{"compound": "KGeAs", "space_group": "P6_3mc", "method": "r2SCAN+rVV10", "dielectric factor 1/ε∞ − 1/ε_0 in the Fröhlich cooling rate": 0.0221}
{"compound": "Ba3ZnO4", "space_group": "R3m", "method": "DFT (r2SCAN)", "dh [pC/N]": 1.9, "minimum principal piezoelectric strain coefficient for a field along the polar axis [pC/N]": -4.1, "largest shear component of the piezoelectric tensor dij [pC/N]": 32.6, "highest piezoelectric coupling k² for thickness-shear vibration [%]": 13.3}
{"compound": "K2Sc2Se3S", "space_group": "P2_1/m", "method": "r2SCAN+rVV10", "crystallographic density Dx [g/cm3]": 3.64, "energy relative to the most stable decomposition products [meV atom⁻¹]": 4, "cohesive energy Ec [eV atom⁻¹]": 4.61}
{"compound": "Cd5Zr2S4Cl10", "space_group": "P-3m1", "method": "DFT (r2SCAN)", "average electron effective mass [m₀]": 0.98}
{"compound": "YCCl", "space_group": "C2/m", "method": "DFT-PBE", "average volume per atom [A^3/atom]": 22.1}
{"compound": "CaMg4Rh6Sb6", "space_group": "Im-3m", "method": "DFT (r2SCAN)", "average volume per atom [A^3/atom]": 20.0}
{"compound": "yttrium triamide", "space_group": "P2_1/c", "method": "r2SCAN+D3", "crystallographic density Dx [g/cm3]": 2.13, "energy relative to the most stable decomposition products [meV atom⁻¹]": 15}
{"compound": "Sc3Be8Si2P6", "space_group": "P-3m1", "method": "DFT (r2SCAN)", "electrical resistivity at 300 K [μΩ-cm]": 33.0}
{"compound": "AgZnMoO4(OH)", "space_group": "Pnma", "method": "r2SCAN+rVV10", "heat of formation [eV atom⁻¹]": -1.55}
{"compound": "NbO2F", "space_group": "Cc", "method": "hybrid DFT (HSE06)", "computed band gap [eV]": 3.53, "experiment": "NbO2F (alloy, Pm-3m): band gap = 3.29 eV (UV-vis diffuse reflectance)"}
{"compound": "schafarzikite-type MgSb2O4", "method": "DFT (r2SCAN)", "net magnetic moment μ [μB/atom]": 0.00}
{"compound": "Tl2ThSnTe4", "space_group": "P2/c", "method": "hybrid DFT (HSE06)", "computed band gap [eV]": 1.41}
{"compound": "MgBeB4", "space_group": "Cmmm", "method": "DFT (LDA)", "1/α at 30.4 nm (TDDFT) [nm]": 78.1, "1/α at 58.4 nm (TDDFT) [nm]": 14.1, "30.4 nm reflectivity calculated with time-dependent DFT [%]": 0.46, "58.4 nm reflectivity calculated with time-dependent DFT [%]": 23.2}
{"compound": "KAuTe", "space_group": "Pmma", "method": "DFT (r2SCAN)", "r2SCAN electronic dielectric constant": 5.47}
{"compound": "LiInSi2As4", "space_group": "Pc", "method": "r2SCAN+rVV10", "heat of formation [eV atom⁻¹]": -0.30}
{"compound": "GaSF", "space_group": "P-6m2", "method": "DFT-PBE", "computed Eg^dir [eV]": 0.40}